Q: What does CHGNet 0.3.0 (machine-learned potential) give for Sc2Co3Ga [R-3m] (at 10 GPa)?
A: The atomic volume is 13 Å³ per atom.

Task: estimate the TM result for platinum monoboride [Pnma, no. 62].
Answer: atomic volume 11 Å³ per atom
Measurements on PtB (P63/mmc) find a volume of 9.91 Å³/atom (diffraction).

Q: What does PBEsol give for Al3BaIn [F222, no. 22]?
A: The atomic volume is 24 Å³ per atom.

Q: What does r2SCAN give for AgPd2Sc3 [P4/mmm, no. 123]?
A: The atomic volume is 19 Å³ per atom.